Calculated properties

Within HSE06, BiTaO4 (bismuth orthotantalate) (space group C2221, #20) is found to have a calculated minimum direct band gap of 4.87 eV. In the lab, BiTaO4 (P-1) shows a band gap of 3.06 eV (powder, UV-vis diffuse reflectance). CNOF5 (space group Cm, #8) was studied in rev-vdW-DF2, where its calculated minimum direct band gap equals 3.48 eV. SrCa2H6 (space group P-3m1) was studied in HSE06, where its calculated minimum direct band gap equals 3.96 eV. Within r2SCAN, Mg9Sc2O9N2 (space group I4/mmm, #139) is found to have a calculated minimum direct band gap of 1.23 eV. Within HSE06, AlAsO4 (aluminum orthoarsenate) (space group I41md, #109) is found to have a calculated minimum direct band gap of 2.90 eV. Within HSE06, Cs3AlGe2O7 (space group C2/c, #15) is found to have a calculated minimum direct band gap of 5.42 eV. ZrB2O4F2 (space group Amm2, #38) was studied in HSE06, where its calculated minimum direct band gap equals 5.51 eV, its crystallographic density Dx equals 2.60 g cm⁻³ and its signed distance to the hull of all other phases (positive above) equals 49 meV/atom. Hg3BO3 (space group R-3c, #167) was studied in HSE06, where its calculated minimum direct band gap equals 3.75 eV.